Formula & Symmetry & System & Functional & Remark & Result & experimental value \\
\hline
orthorhombic In$_2$GaAs$_3$ & Imm2 & (1 0 0) facet, thickness t = 8.5 Å & PET-MAD-S 1.6+D3(BJ) (machine-learned potential) & - & γ$_{surf}$ 0.70 J/m2 & - \\
trigonal Ga$_5$AlAs$_6$ & P3m1 & neutral vacant gallium site (site 2 of 5), 36-atom supercell, elemental reference states & SevenNet-0 (machine-learned potential) & - & E$_{form}$ 2.18 eV & - \\
Pd3PtTe4 & P-3m1 & (10-10) surface, 7.2 Å film & DFT-PBE & - & mean density of states in a window of roughly ±0.2 eV centred on E$_F$ 0.483 states/eV per atom & - \\
Fe2Ni & Cmme & (110) surface, 4.6 Å film & PET-OMat-S (machine-learned potential) & doubtful: the cells may differ in a second way, such as a distortion that only some of them made, so their differences needn't come from the stated change & γ$_{surf}$ 2.44 J/m2 & - \\
rhombohedral K$_4$ZnAs$_2$ & R$\bar{3}$m & (11$\bar{2}$0) facet, thickness t = 11.4 Å & PBE0@PBE & - & calculated E$_g$ 1.77 eV & - \\
monoclinic BiSbSe$_2$I$_2$ & P2$_1$/m & - & PBE+D3(BJ) & - & average layer-to-layer distance 6.671 angstrom & - \\
matlockite-type BaFI & P4/nmm & (1 0 0) facet, thickness t = 11.5 Å & SevenNet-0+D3(BJ) (machine-learned potential) & - & γ$_{surf}$ 0.41 J/m2 & - \\
monoclinic Sb$_4$Se$_3$Te$_3$ & C2/m & - & MACE-MPA-0+D3(BJ) (machine-learned potential) & - & average volume per atom 28.9 A^3/atom & - \\
monoclinic HfTiNbVO$_8$ & Pm & - & DFT-r2SCAN & doubtful: it includes the strain energy of another functional's geometry & ΔE$_{mix}$ vs. P2/m HfTi$_2$VO$_8$ and P2/m HfNb$_2$VO$_8$ -10.69 meV per atom & - \\
trigonal MnFe$_2$Co & P3m1 & (11$\bar{2}$0) facet, thickness t = 7.3 Å & DFT-PBE & doubtful: it includes the strain energy of another functional's geometry & γ$_{surf}$ 3.94 J/m2 & - \\
rhombohedral NaLi$_3$Nb$_4$O$_{12}$ & R3 & - & SevenNet-l3i5 (machine-learned potential) & - & average volume per atom 12.1 A^3/atom & - \\
Y2ScInN4 & R-3m & Hf substituting for Sc, 1 in 4 & DFT-PBEsol & - & lattice constant a 3.345 angstrom; length of lattice vector c 32.26 angstrom; average distance from the impurity site to the 6 nearest atoms 2.266 angstrom; change in average atomic volume -0.301 % & - \\
tetragonal GeSiO$_4$ & I4$_1$md & - & PBE0 & - & calculated minimum direct energy gap 5.832 eV & - \\
ZrSnS3Se & P3m1 & neutral Se-on-Sn antisite, 24-atom cell & PBE+D3(BJ) & - & calculated largest E$_g$ near the Fermi energy 0.663 eV; calculated energy gap between occupied and unoccupied states 0.663 eV & - \\
trigonal MoSeTe & P$\bar{3}$m1 & two-dimensional (2D) nanosheet, 2L & rSCAN & - & ionization potential 5.70 eV & - \\
trigonal TiCrSe$_2$ & P$\bar{3}$m1 & (10$\bar{1}$0) facet, thickness t = 6.4 Å & DFT-PBE & - & maximum local spin moment 3.373 μ_B & - \\
trigonal MgCdHgTe$_3$ & P3m1 & gallium-for-magnesium substitution, sublattice concentration 1/4 & HSE06+D3(BJ) & doubtful: the k-mesh, or the interpolation on it, may be too coarse & net magnetic moment of the simulation cell (spin only) 0.000 μ_B; maximum local spin moment 0.000 μ_B & - \\
L10 NiFe & P4/mmm & (110) surface, 5.2 Å film & DFT-PBEsol & - & mean density of states in a window of roughly ±0.2 eV centred on E$_F$ 1.028 states/eV per atom; near-E$_F$ spin polarization -57.96 %; maximum local spin moment 2.923 μ_B & - \\
tetragonal Hf$_2$GeSiO$_8$ & I$\bar{4}$ & neutral vacant hafnium site (site 1 of 2), 24-atom supercell, elemental reference states & DFT-PBEsol & doubtful: it includes the strain energy of another functional's geometry & E$_{form}$ 16.84 eV & - \\
CuPt-ordered InGaSb$_2$ & R3m & (11$\bar{2}$0) facet, thickness t = 9.1 Å & PET-OMat-S (machine-learned potential) & - & γ$_{surf}$ 0.36 J/m2 & - \\
Ta3Ge5Si & C2 & (001) surface, 20.1 Å film & DFT-PBEsol & - & γ$_{surf}$ 1.98 J/m2 & - \\
rhombohedral SnPS$_3$ & R$\bar{3}$ & two-dimensional (2D) nanosheet, layer number N = 1 & DFT (LDA) & - & ionization potential 5.81 eV & - \\
Ag3Zn3Sn2 & Pm & Al substituting for Zn (site 1 of 3), under -0.5% of biaxial strain in the (010) plane (on the ordered crystal's own axes), 8.33% Al & DFT-PBEsol & - & mean density of states in a window of roughly ±0.4 eV centred on E$_F$ 0.301 states/eV per atom & - \\
C15 ScAl$_2$ & Fd$\bar{3}$m & magnesium-for-scandium substitution, sublattice concentration 1/8 & DFT (LDA) & doubtful: it includes the strain energy of another functional's geometry & substitutional energy 1.38 eV & - \\
monoclinic CoAl$_6$ & C2/m & (0 0 1) facet, thickness t = 12.7 Å & DFT-PBE & - & calculated E$_g$ 0.00 eV & - \\
orthorhombic AgAlSeS & I2$_1$2$_1$2$_1$ & - & DFT-PBEsol & - & average distance from S to its 4 nearest neighbors 2.392 angstrom & - \\
tetragonal cupric oxide & P4$_2$/mmc & (1 0 1) facet, thickness t = 7.6 Å & PBE+D3(BJ) & - & calculated E$_g$ 0.00 eV & - \\
rhombohedral indium monosulfide & R3m & two-dimensional (2D) nanosheet, layer number N = 1 & PBE+D3(BJ) & - & electron affinity (EA) 4.55 eV & - \\
rock-salt cesium chloride & Fm$\bar{3}$m & (0 0 1) facet, thickness t = 6.9 Å & PBE+D3(BJ) & - & calculated minimum direct energy gap 4.649 eV & bulk CsCl (Pm-3m): band gap = 8.3 eV \\
cubic potassium & Fm$\bar{3}$m & neutral oxygen interstitial defect, 27-atom supercell, elemental reference states & DFT-PBEsol & - & E$_{form}$ -3.20 eV & - \\
fcc platinum & - & neutral monovacancy, 27-atom supercell, elemental reference states & DFT-PBEsol & doubtful: it includes the strain energy of another functional's geometry & E$_{form}$ 1.66 eV & Pt (Fm-3m): vacancy formation energy = 1.54 eV (single crystal, LEEM island size change) \\
hcp yttrium & - & (0001) facet, thickness t = 8.4 Å & DFT-PBE & - & mean density of states in a window of roughly ±0.2 eV centred on E$_F$ 2.205 states/eV per atom & - \\